{"compound": "cubic ThBe₁₃", "space_group": "No. 226", "method": "r²SCAN", "average volume per atom [A^3/atom]": 10, "lab value": "volume = 10.03 Å³/atom (diffraction)"}
{"compound": "triclinic GdZr₇O₁₅F", "space_group": "No. 1", "method": "PBE0", "average volume per atom [A^3/atom]": 12}
{"compound": "scheelite-type BaWO₄", "method": "r²SCAN", "average volume per atom [A^3/atom]": 17}
{"compound": "hexagonal TiCoGa", "space_group": "No. 189", "method": "r²SCAN", "average volume per atom [A^3/atom]": 13}
{"compound": "cubic ScP", "space_group": "No. 216", "method": "HSE06+D3", "average volume per atom [A^3/atom]": 25, "lab value": "ScP (Fm-3m): volume = 18.74 Å³/atom (diffraction)"}
{"compound": "rhombohedral WBSe₃", "space_group": "No. 160", "method": "HSE06+D3", "average volume per atom [A^3/atom]": 18}
{"compound": "RbNiO2", "space_group": "C2/m", "method": "r²SCAN+U", "average volume per atom [A^3/atom]": 19}
{"compound": "pyrite-type CdS2", "space_group": "Pa-3", "method": "DFT-LDA", "average volume per atom [A^3/atom]": 20}
{"compound": "chalcopyrite CaGeN₂", "method": "r²SCAN", "average volume per atom [A^3/atom]": 13}
{"compound": "MgPTe3", "space_group": "R-3", "method": "r²SCAN+rVV10", "average volume per atom [A^3/atom]": 30}
{"compound": "triclinic Li₁₈(AsO₅)(AsO₄)₅", "space_group": "No. 1", "method": "r²SCAN+rVV10", "average volume per atom [A^3/atom]": 10}
{"compound": "Cs2MgAgAs", "space_group": "Cmcm", "method": "r²SCAN", "average volume per atom [A^3/atom]": 36}
{"compound": "rhombohedral Ta₃VC₄", "space_group": "No. 166", "method": "r²SCAN", "average volume per atom [A^3/atom]": 11}
{"compound": "rhombohedral LaY₂S₄", "space_group": "No. 166", "method": "r²SCAN+rVV10", "average volume per atom [A^3/atom]": 25}
{"compound": "orthorhombic RbTiTaO₅", "space_group": "No. 62", "method": "HSE", "average volume per atom [A^3/atom]": 15}
{"compound": "orthorhombic Li₄Cu₂AlSn₂BS₁₀", "space_group": "No. 17", "method": "HSE", "average volume per atom [A^3/atom]": 19}